Simulation summary

formula, space group, case, method, remark, result, measured
TiSn3S8, #166, "point defect Ti_i^{×}, 24-atom cell, μ_i = μ_i(pure element)", MACE-MPA-0 (machine-learned potential), -, defect formation enthalpy ΔH_f -1.43 eV, -
Na3I2Cl, #15, -, PBE, -, calculated energy band gap 3.72 eV, -
Cs3CuS, #194, -, PBEsol, -, calculated density 3.242 g/cc; mean NN distance 3.407 Å; unit cell dimension a 8.350 Å; cell parameter along the c axis 8.386 Å; average distance between S and its 6 nearest neighbours 3.215 Å, -
1T-NbSe2, P-3m1, "Bi substituting for Nb, 11.1% Bi", PBE+D3(BJ), doubtful: a reported test of magnetic order or of stability may not show what is said of it, DOS within ~0.4 eV of E_F 0.419 states/eV per atom, -
M'-type YTaO4, -, -, HSE06@PBE, -, calculated max. energy gap near E_F 5.958 eV; calculated gap between the highest occupied and lowest unoccupied levels 5.958 eV, "optical gap 5.1 eV (at an unstated temperature, from absorption and luminescence, on a powder)"
RbKTiCl6, #216, "point defect Sn_Ti, 1 out of 4", PBEsol, -, energy of substitution 2.94 eV, -
Ca2CuO2Br2, -, "S substituting for Br in a sheet, 1 in 8", PBEsol, -, DOS within ~0.4 eV of E_F 0.173 states/eV per atom, -
BaSn, Cmcm, "(001) surface, 11.8 Å film", PBE, -, mean NN distance 3.309 Å; slab thickness d between the centres of the outermost atoms 9.838 Å; shortest interatomic distance 2.915 Å, -
GaAlNAs, P3m1, "neutral Al vacancy, 36-atom cell, from the pure elements", PBE, -, defect formation enthalpy ΔH_f 0.42 eV, -
Mg2Cd4Te5S, #8, -, r2SCAN, -, atomic volume 32.7 Å^3/atom, -
CoAl, #164, "point defect Sn_Al (next to 9 Al and 3 Co), doped with 8.33% tin", PBEsol, -, unit cell dimension a 2.679 Å; cell parameter along the c axis 12.66 Å; mean dopant–neighbour distance over the 12 closest atoms 2.744 Å; relative change in volume per atom 3.031 %, -
stannite-type Cu2FeGeS4, -, -, PBEsol, -, DOS within ~0.4 eV of E_F 0.354 states/eV per atom; spin polarization ratio near the Fermi energy -46.94 %; highest spin magnetic moment among all atomic sites 2.900 μB, "ordered moment 3.5 μB (for Fe, 4.2 K, powder neutron diffraction)"
Fe2Co3Mn3, Pmmm, -, PET-OMat-S (machine-learned potential), -, atomic volume 10.9 Å^3/atom, -
TiIrO4, P21/c, "(010) surface, 9.7 Å film", PBEsol, -, DOS within ~0.2 eV of E_F 0.368 states/eV per atom, -
zincblende GaN(110), -, thickness t = 8.0 Å, PBE, -, ionization potential (IP) 5.69 eV, GaN (P63mc): ionisation energy 7.5 eV (p-type; sum of electron affinity and band gap)
PbCaH4, Pmn21, "(100) surface, 9.0 Å film", PBE, doubtful: it includes the strain energy of another functional's geometry, surface energy σ 0.21 J/m^2, -
GeBiSbTe4, #160, "atomically thin sheet, 1 layer thick", LDA, -, ΔE_f -0.08 eV per atom, -
FeTi2S4, #12, -, PBE, -, ΔE_f -1.20 eV per atom, -
SrLaBi(100), #139, thickness t = 4.9 Å, r2SCAN, -, DOS within ~0.2 eV of E_F 1.790 states/eV per atom, -
ordered Zn0.4Cd0.6S0.8Te0.2, #119, -, PBEsol, -, ΔE_f -0.61 eV per atom, -
Sn2SiGe3, #156, "point defect As_Ge (next to 1 Si and 3 Sn), 1 out of 12", PBEsol, -, energy of substitution 0.15 eV, -
Pb3C2Ge, #20, -, r2SCAN, -, DOS within ~0.4 eV of E_F 0.140 states/eV per atom, -
ordered Zn2Sn0.5Si0.5O4, #216, "point defect P_O (1-fold site), 1 out of 32", PBEsol, -, cell spin magnetic moment 1 μB; highest spin magnetic moment among all atomic sites 0.239 μB, -
hexagonal Na3P, P63/mmc, -, HSE03, -, calculated min. direct gap 0.864 eV, -